## monoclinic HfCaCs2O4 (P21/m)
DFT-r2SCAN results
theoretical minimum direct energy gap: 4.23 eV

## trigonal Cu2ThP2 (P-3m1)
DFT-HSE06 results
theoretical minimum direct energy gap: 0.96 eV

## orthorhombic Ti2NdNaO6 (Pmc21)
DFT-HSE06 results
remark: 4f levels left out
theoretical minimum direct energy gap: 4.31 eV

## cubic PtSiS (P213)
DFT-HSE06 results
theoretical minimum direct energy gap: 2.24 eV
ρ: 8.80 g/cm3

## K2NbO3(OH) (Fdd2)
DFT-HSE06 results
theoretical minimum direct energy gap: 4.04 eV

## RbLiMo3O10 (Pmma)
DFT-r2SCAN results
theoretical minimum direct energy gap: 3.27 eV

## tetragonal BiAgF4 (P4/mmm)
DFT-HSE06 results
theoretical minimum direct energy gap: 3.91 eV

## rhombohedral K3HS (R-3c)
DFT-r2SCAN results
theoretical minimum direct energy gap: 3.91 eV

## monoclinic TaKSiO5 (Cm)
PBE0 results
theoretical minimum direct energy gap: 5.43 eV
theoretical SOC-corrected band gap: 5.34 eV
ρ: 4.88 g/cm3

## monoclinic AlLuB2O6 (C2/c)
DFT-r2SCAN results
theoretical minimum direct energy gap: 6.86 eV

## orthorhombic AlHgCuS3 (Pmm2)
DFT-HSE06 results
theoretical minimum direct energy gap: 0.93 eV
ρ: 5.10 g/cm3
signed distance to the hull of all other phases (positive above): 52 meV per atom

## monoclinic NbS2Br2 (C2/m)
HSE06+D3 results
theoretical minimum direct energy gap: 2.34 eV
ρ: 4.58 g/cm3

## hexagonal KRbO2 (P-62m)
DFT-HSE06 results
theoretical minimum direct energy gap: 3.82 eV
ρ: 3.30 g/cm3
signed distance to the hull of all other phases (positive above): 19 meV per atom

## hexagonal AlYO3
DFT-HSE06 results
theoretical minimum direct energy gap: 5.70 eV

## RbCuH2 (Immm)
DFT-HSE06 results
theoretical minimum direct energy gap: 2.56 eV

## tetragonal NaCsTe (P4/nmm)
rev-vdW-DF2 results
theoretical minimum direct energy gap: 2.05 eV

## RbAlO2 (I-42d)
DFT-HSE06 results
theoretical minimum direct energy gap: 5.73 eV

## trigonal Al2In2Sb2O7 (P-3m1)
DFT-HSE06 results
theoretical minimum direct energy gap: 3.60 eV
ρ: 4.44 g/cm3
signed distance to the hull of all other phases (positive above): 221 meV per atom

## Rb2Al2Sb2O7 (P-3m1)
DFT-HSE06 results
theoretical minimum direct energy gap: 4.86 eV
ρ: 4.04 g/cm3
signed distance to the hull of all other phases (positive above): -55 meV per atom

## orthorhombic CuNa2P (Cmcm)
DFT-HSE06 results
theoretical minimum direct energy gap: 1.48 eV

## Sr2GaNbO6 (I4/mmm)
r2SCAN+rVV10 results
theoretical minimum direct energy gap: 3.65 eV
experimental value: Sr2GaNbO6 (I4/m): band gap = 3.8 eV (powder, diffuse reflectance)

## cubic SnCa3Se4 (Pm-3m)
DFT-HSE06 results
theoretical minimum direct energy gap: 0.32 eV

## orthorhombic AgTlF2 (Pmmn)
DFT-r2SCAN results
theoretical minimum direct energy gap: 2.33 eV

## hexagonal ScRbO2 (P63/mmc)
DFT-HSE06 results
theoretical minimum direct energy gap: 5.56 eV